First-principles data

DFT-PBEsol predicts that SrCaHf2O6 (I-42m, no. 121) (-1.2% (001) biaxial strain) has a theoretical bandgap energy of 4.11 eV.
GW (G₀W₀@PBEsol) predicts that Mg2ZnO3 (I4/mmm, no. 139) ([001], [110] shear strain component = +4.5%) has a theoretical bandgap energy of 4.36 eV.
HSE06@PBE gives Sn2Ge2SeTe3 (Pm, no. 6) (uniaxial strain ε = -0.75% along [100]) a theoretical bandgap energy of 0.44 eV.
GW (G₀W₀@PBE) predicts that Al3GaN4 (Pm-3m) (at 4 GPa) has a theoretical bandgap energy of 3.48 eV. Experiment gives Al0.75Ga0.25N (alloy, wurtzite, P63mc) a band gap of 5.25 eV (film, 300 K, deep-UV photoluminescence).
DFT (r2SCAN) predicts that BaPbNb2O6 (P4/mmm, no. 123) (P4/mmm-ordered, unlike-pair fraction 67%) has a theoretical bandgap energy of 0.00 eV.
GW (G₀W₀@PBE) predicts that h-magnesium monoxide (P63/mmc, no. 194) (at 8 GPa) has a theoretical bandgap energy of 6.14 eV. Experimentally, MgO (Fm-3m) at ambient pressure has a band gap of 7.8 eV.
r²SCAN+rVV10 predicts that WTaS2Te2 (P3m1, no. 156) has a theoretical bandgap energy of 0.00 eV.
PBE+D3(BJ) predicts that Ag2PNS4 (Cm, no. 8) (+0.8% (001) biaxial strain) has a theoretical bandgap energy of 0.00 eV.
DFT (LDA) gives ScBa2TaO6 (P4/mmm, no. 123) (P4/mmm-ordered, unlike-pair fraction 67%) a theoretical bandgap energy of 2.88 eV. Experiment gives ScBa2TaO6 (Fm-3m) a band gap of 4.66 eV (powder, diffuse reflectance).
DFT (LDA) predicts that TiSi3C4 (P-4m2, no. 115) (uniaxial strain ε = +2.4% along [001]) has a theoretical bandgap energy of 0.85 eV.
HSEsol gives rock salt barium monotelluride a theoretical bandgap energy of 2.26 eV.
DFT-PBE gives MoSiC2 (P3m1, no. 156) (at 8 GPa) a theoretical bandgap energy of 0.00 eV.
DFT-PBE gives Sr2CaSn3O9 (P4/mmm, no. 123) (at 4.5 GPa) a theoretical bandgap energy of 1.00 eV.
DFT-PBE gives low quartz (silicon(IV) oxide) (uniaxial strain ε = -1% along [0001]) a theoretical bandgap energy of 5.86 eV. Experimentally, unstrained SiO2 (quartz, P3121) has a band gap of 9.0 eV (approximate).
rev-vdW-DF2 predicts that WMoS3Se (P3m1) has a theoretical bandgap energy of 0.82 eV.
HSEsol predicts that scandium(III) nitride (P63/mmc, no. 194) (starting from the NiAs-type structure) has a theoretical bandgap energy of 0.99 eV. As measured, ScN (Fm-3m) has a band gap of 0.9 eV.